| formula | space group | system | method | remark | net magnetic moment μ [μ_B/atom] | experiment |
|---|---|---|---|---|---|---|
| radium chromium sulfide (RaCrS$_2$) | P4/nmm | +1.5% (001) biaxial strain | TASK | - | 1.0 | - |
| MnFe3Pd | I4mm | - | TASK | - | 2.5 | - |
| Cs$_2$ReF$_6$ (cesium hexafluororhenate(IV)) | P$\bar{3}$m1 | +1.5% (0001) biaxial strain | r2SCAN | - | 0.3 | - |
| intermetallic Eu$_2$MgZnAl$_6$ | C222 | +3% (100) biaxial strain | optB86b-vdW+U | - | 1.4 | - |
| intermetallic HfFeRhIn | F$\bar{4}$3m | fixed HfFeRhAl cell | LDA | - | 0.0 | - |
| SnV2S5Te | P3m1 | on the lattice of SnMo2S5Te | rMS-RPBEl | - | 0.2 | - |
| intermetallic Co$_2$PtMn | Pmmm | - | HSE06 | not the ground state | 2.1 | - |
| intermetallic FeIr$_4$ | C2/m | -2% (001) biaxial strain | r2SCAN | - | 0.0 | - |
| manganese cobalt silicide (Mn$_2$Co$_3$Si) | P6$_3$/mmc | - | optB86b-vdW | - | 1.7 | - |
| intermetallic InMnRh$_2$ | P4/mmm | - | r2SCAN+SOC | - | 1.2 | - |
| CoAgRu6 | P2/m | - | PBEsol | - | 0.2 | - |
| uranium manganese germanide (UMn$_2$Ge$_2$) | I4/mmm | - | AM05 | - | 1.1 | net moment 1.2 μB/atom (roughly, at a low temperature, by pulsed-field magnetisation, on a single crystal) |